Al1 Nb1 Zr2 [P4_2/mmc] / r2SCAN meta-GGA / cell volume per atom 19.9 A^3/atom
Cl2 Tl1 [I4_1/a] / HSEsol / computed bandgap energy 3.27 eV
Ga1 H6 O6 V1 [P1] / r2SCAN+U+rVV10 (remark: the magnetic order is undecided) / magnetization M 0.14 μB per atom
CuAu-ordered copper indium telluride [P-4m2] / r2SCAN meta-GGA / magnetization M 0.00 μB per atom
H2 La2 Se1 [P-3m1] / r2SCAN meta-GGA / bulk modulus B 68 GPa
ScTeI [Pmmn] / r2SCAN+D3 / cell volume per atom 33.7 A^3/atom
Cu2 S4 Ti1 Zn1 [I-4] / HSE06 hybrid DFT / computed bandgap energy 1.78 eV
Ba2 Nb1 O6 Tl1 [C2/m] / HSE06 hybrid DFT / magnetization M 0.00 μB per atom
Gd1 Mg1 Pt1 [P-62m] / DFT (PBE) / cell volume per atom 21.9 A^3/atom; vs expt.: volume 21.44 Å³/atom (diffraction)
Mn7Al2O10 [C2] / r2SCAN+U / crystal density 4.00 g/cm³ / formation energy ΔEcp relative to the most competing phases 56 meV/atom
K1 La1 Te4 Th1 [I2_12_12_1] / r2SCAN+rVV10 / computed minimum direct band gap 1.44 eV
Nb2Br7Cl [Cc] / DD-r2SCANH with spin-orbit coupling / DD-r2SCANH minimum direct gap minus fundamental gap 0.07 eV
GdTe (gadolinium monotelluride) [Pm-3m] / DFT (PBE) / magnetization M 3.83 μB per atom
Cu1 K1 Mn1 S2 [Cmmm] / DFT (PBE) / magnetization M 0.00 μB per atom
marcasite-type MnSb2 [Pnnm] / r2SCAN+rVV10 / largest local moment 3.73 Bohr magnetons / volume magnetization μ0M 0.00 T / spin polarization ratio at the Fermi energy (absolute value) 0.0 % / energy change from FM to the most stable non-FM ordering -62 meV per magnetic atom; vs expt.: ordered moment 2.7 μB (for Mn, 4 K, powder neutron diffraction)
As5 Li3 Zr4 [P-3m1] / r2SCAN meta-GGA / cell volume per atom 17.9 A^3/atom
TlSnF3 [R-3] / HSE06 hybrid DFT / computed minimum direct band gap 4.19 eV
Mo1 N2 V1 [P6_3/mmc] / r2SCAN meta-GGA / bulk modulus B 365 GPa
CrN2 [P63/mmc] / r2SCAN meta-GGA / G-modulus 249.8 GPa / Young's modulus (Y) 604 GPa
LaYMg4Si4 [P4/mmm], no spin / r2SCAN meta-GGA / cell volume per atom 20.9 A^3/atom
Br4 Cd1 Fe1 [R-3m] / r2SCAN+rVV10 / formation energy from the elements -0.86 eV atom⁻¹
Cs2As3 [R-3c] / HSE06 hybrid DFT / computed minimum direct band gap 1.21 eV
Au1 Ni1 Pb1 Sn1 [P3m1] / r2SCAN meta-GGA / bulk modulus B 93 GPa
L12 NbRh3, spin polarization neglected / r2SCAN meta-GGA / bulk modulus B 274 GPa
As3 Mn2 Na2 Pr1 [I4/mmm] / r2SCAN meta-GGA (remark: 4f moments left out) / largest local moment 3.98 Bohr magnetons / volume magnetization μ0M 0.00 T / spin polarization ratio at the Fermi energy (absolute value) 0.0 % / energy change from FM to the most stable non-FM ordering -459 meV per magnetic atom
HfTaIr6 [P4/mmm] / DFT (PBE) / formation energy from the elements -0.74 eV atom⁻¹
VO(PO4)·H2O [P2_1] / r2SCAN+D4 / magnetization M 0.00 μB per atom
KAuF4 [I41/a] / DFT (PBE) / crystal density 4.79 g/cm³ / formation energy ΔEcp relative to the most competing phases 45 meV/atom / cohesive energy per atom 3.19 eV atom⁻¹; vs expt.: KAuF4 (KBrF4 type, I4/mcm): density 5.07 g/cm³ (powder, X-ray density)
perovskite potassium copper fluoride [I4/mcm] / HSE06+D3 / cell volume per atom 13.3 A^3/atom; vs expt.: volume 13.49 Å³/atom (diffraction)
Ruddlesden-Popper Sr2MoO4 / r2SCAN meta-GGA / crystal density 5.61 g/cm³ / formation energy ΔEcp relative to the most competing phases -7 meV/atom / cohesive energy per atom 5.69 eV atom⁻¹ / D(EF) 0.14 per eV per atom
As2 Cu1 Y2 [P6_3/mmc] / r2SCAN meta-GGA / cell volume per atom 21.0 A^3/atom
TlMoCl4 [C2/m] / HSE06 hybrid DFT / computed bandgap energy 3.35 eV